Computed values

Mn2Ta3 (space group P4/mmm) was studied in r2SCAN, where its heat of formation equals -0.08 eV/atom.

Mg3CdO4 (space group Pmn21) was studied in r2SCAN, where its flatness of the equilibrium crystal shape equals 1.05 and its average surface energy of the equilibrium crystal shape equals 1.47 J m⁻².

Within r2SCAN, the (102) surface of Al2GeSe (space group I-42d) is found to have a γ_surf of 0.78 J m⁻².

Within r2SCAN+rVV10, SrBaAs3 (space group Pnna) is found to have a D_calc of 5.19 g/cm3, a decomposition energy ΔE_d (compound minus competing phases) of 71 meV per atom, a crystal binding energy relative to isolated atoms of 3.72 eV/atom and a Fermi-level density of states of 0.30 per eV per atom.

SnS3 (space group P21/m) was studied in r2SCAN+rVV10, where its magnetic moment equals 0.00 μB/atom.

Sr2MgWO6 (space group I4/m) was studied in r2SCAN+rVV10, where its magnetic moment equals 0.00 μB/atom.

perovskite KMgF3 (space group Pm-3m) was studied in r2SCAN, where its rigidity modulus equals 51 GPa and its Young's modulus of elasticity equals 127 GPa. In the lab, KMgF3 (Pm-3m) shows a shear modulus of 47 GPa (cubic perovskite).

The (01-1) surface of Ca5Ge3O11 (space group P-1) was studied in r2SCAN+rVV10, where its ionization potential equals 5.99 eV.

The (2 1 1) surface plane of ScMn2O4 (space group Imma) was studied in r2SCAN (remark: may be polar), where its γ_surf equals 1.17 J m⁻².

TiPbO3 (space group Pbam) was studied in HSE06, of the electrons alone, at long wavelengths, where its n_max − n_min equals 0.059 and its real part of the refractive index equals 2.559. Experimentally, TiPbO3 (P4mm) has a refractive index of 2.668 (ceramic, at 633 nm, 300 K, ellipsometry).

Within r2SCAN, interstitial Be in Al3Ni2Er (space group P6/mmm) (remark: 4f moments left out) is found to have a binding energy (BE) of one additional Be atom of -0.84 eV, a volume occupied by a single inserted Be atom of 6.3 Å^3 and a difference in total cell magnetic moment (with minus without one interstitial Be atom) of 0.00 μ_B.

Tl2Ge2Se5 (space group C2/c) was studied in r2SCAN+rVV10, where its D_calc equals 6.06 g/cm3, its decomposition energy ΔE_d (compound minus competing phases) equals -15 meV per atom and its crystal binding energy relative to isolated atoms equals 3.33 eV/atom. Measurements on Tl2Ge2Se5 (C2/c) find a density of 6 g/cm³ (Tl4Ge4S10 type, X-ray density, X-ray diffraction).

Within HSE06+D3, CuSiAsTe (space group R3m) (treated as non-magnetic) is found to have an atomic volume of 22.4 A^3/atom.

ZrHf3N2 (space group Pm) was studied in r2SCAN, where its magnetic moment equals 0.00 μB/atom.

Within r2SCAN, Sc5Ge2Sb2 (space group Cmce) (remark: the magnetic order is undecided) is found to have a magnetic moment of 0.08 μB/atom.

In32P31O (space group P-43m) was studied in r2SCAN+rVV10, where its rigidity modulus equals 32 GPa and its Young's modulus of elasticity equals 84 GPa.

hcp Zn (space group P63/mmc) was studied in r2SCAN+rVV10, where its atomic volume equals 14.1 A^3/atom. As measured, it has a volume of 15.21 Å³/atom (diffraction).

Within derived from a search for surface states (r2SCAN), Ag2CuPS4 (space group Pmn21) (remark: may differ on a face or cut of like energy) is found to have a semi-local surface gap normalised to the bulk value, E_g,surf/E_g,bulk of 100 %.

Within PBEsol+U+V (U and V by linear response), CoSr2Si2O7 (space group P-421m) (element: Co) is found to have a largest atomic magnetic moment from PBEsol+U+V of 2.51 μ_B.

AuMnO2 (space group C2/m) was studied in r2SCANh, where its maximum local moment m_max equals 3.33 μ_B, its saturation magnetization equals 0.00 T and its energy of the lowest non-ferromagnetic order relative to the ferromagnetic state equals -35.5 meV per magnetic atom.

The (21-30) surface plane of Sc3SiN2 (space group P63/mmc) was studied in r2SCAN, where its γ_surf equals 1.72 J m⁻².

Bi replacing Ge in Ge2SiSe6 (space group C2/c) was studied in the study of a defect (r2SCAN+rVV10, against HSE06's band edges), where its E_f(defect) at E_F = (E_V + E_C)/2 for the most favorable chemical potentials equals 0.95 eV and its mid-gap defect formation energy minimised over sites and allowed chemical potentials equals 0.95 eV.

Within r2SCAN, Ga4PdHo (space group Cmcm) (remark: 4f moments left out) is found to have a magnetic moment of 0.00 μB/atom.

tetragonal SnZnNa2S4 was studied in r2SCAN+rVV10, where its heat of formation equals -0.98 eV/atom.